DFT results

PBEsol predicts that ordered Sn₀.₅Si₀.₅O₂ in No. 109 has a calculated bandgap of 2.4 eV. SCAN predicts that a nanosheet of Bi₃SbSe₆ has a calculated bandgap of 0.9 eV. PBEsol predicts that K₂La₂Si₃CO₁₂ in No. 6 has a calculated bandgap of 2.5 eV. HSE06@PBE predicts that a slab model of the (100) surface of HfO₂ (thickness of about 12 Å, with substitution of the outermost O by S) has a calculated bandgap of 2.7 eV. PBEsol predicts that the (110) surface of B2 FeRh in No. 221 (10.6 Å slab) has a calculated bandgap of 0.0 eV. HSE06@PBE gives the (110) surface of zinc-blende GaN in F-43m (9.7 Å film) a calculated bandgap of 2.6 eV. Experimentally, bulk GaN (zincblende, F-43m) has a band gap of 3.3 eV (low temperature). PBEsol gives Al3InAs4 in P-43m a calculated bandgap of 1.3 eV. PBE predicts that Rh2O3(II)-type In₂O₃ has a calculated bandgap of 0.8 eV. Measurements on In2O3 (cubic, Ia-3) find a band gap of 2.8 eV. PBEsol gives the (110) surface of CsKS in No. 216 (8.2 Å slab) a calculated bandgap of 1.7 eV. r²SCAN gives a slab model of the (110) surface of CdO (thickness of about 9 Å, with substitution of the outermost Cd by Ni) a calculated bandgap of 0.3 eV. TPSS gives the (110) surface of chalcopyrite MgSiN₂ in No. 122 (8.2 Å slab) a calculated bandgap of 2.6 eV. In experiments on bulk MgSiN2 (wurtzite-type superstructure, orthorhombic, Pna21), the band gap is 5.6 eV (powder, X-ray absorption and emission spectroscopy). PBE0@PBE predicts that GaB₂As₃ in No. 44 has a calculated bandgap of 1.8 eV. PBE predicts that the (110) surface of CrCo in No. 123 (5.2 Å slab) (remark: doubtful) has a calculated bandgap of 0.0 eV. HSE06@PBE predicts that a sheet of MoSeTe in P3m1 (1 layer) has a calculated bandgap of 1.8 eV. PBE+D3 gives the (111) surface of diamond-cubic Ge in No. 227 (13.0 Å slab, dangling bonds saturated with H) a calculated bandgap of 0.3 eV. PBE predicts that the (110) surface of RuNi₂Si₆ in No. 71 (12.7 Å slab) has a calculated bandgap of 0.0 eV. LDA gives Si3C in P-4m2 a calculated bandgap of 0.0 eV. MS2 predicts that a slab model of the (110) surface of GaAs (ca. 8 Å thick) has a calculated bandgap of 1.2 eV. PBEsol predicts that a nanosheet of Mo₄Se₄Te₃S has a calculated bandgap of 0.0 eV. PBEsol predicts that the (100) surface of CaSb₂ in No. 63 (6.8 Å slab) has a calculated bandgap of 0.0 eV. Measurements on bulk CaSb2 (P21/m) find a band gap of 0 eV (a metal, no gap). HSE06 predicts that a slab model of the (110) surface of SnPtTe₄ (t_film ≈ 11 Å, surface ∥ parent {100}_cubic, outermost Pt → Zr) has a calculated bandgap of 0.4 eV. PBE0@PBE gives the (0001) surface of K₃P in No. 194 (9.7 Å slab) a calculated bandgap of 1.6 eV. PBE gives the (100) surface of In₃Ga₂AlP₆ in No. 5 (18.0 Å slab) a calculated bandgap of 1.3 eV. PBE predicts that the (001) surface of AgAl in No. 141 (12.5 Å slab) has a calculated bandgap of 0.0 eV. optB88-vdW predicts that 3R-MoSe2 in R3m has a calculated bandgap of 0.9 eV. As measured, MoSe2 (3-layer polytype, R3m) has an optical gap of 1.51 eV (nanostructure, 2 layers, photoluminescence). LAK gives a nanosheet of Al₆Te₃Se₂S a calculated bandgap of 2.1 eV. HSE06@PBE gives a slab model of the (101̄0) surface of InAs (ca. 8 Å thick) a calculated bandgap of 1.3 eV. PBE+D3 predicts that the (0001) surface of LiAg₂ in No. 164 (20.4 Å slab) has a calculated bandgap of 0.0 eV. HSE06 gives the (11-20) surface of Pb2SeTe in R-3m (8.9 Å film) a calculated bandgap of 1.4 eV. Measurements on bulk PbSe0.5Te0.5 (alloy, Fm-3m) find a band gap of 0.3 eV (300 K, optical gap). HSE06 predicts that a sheet of GeBiSbTe4 in R3m (1 layer) has a calculated bandgap of 0.6 eV. When bulk GeBiSbTe4 (trigonal, R-3m) is measured, the band gap is 0.2 eV. HSE06@PBE predicts that Ca₂Zr₂SO₅ in No. 31 has a calculated bandgap of 4.2 eV. PBEsol gives the (010) surface of Cu₂InAlO₄ in No. 12 (4.6 Å slab) a calculated bandgap of 0.4 eV.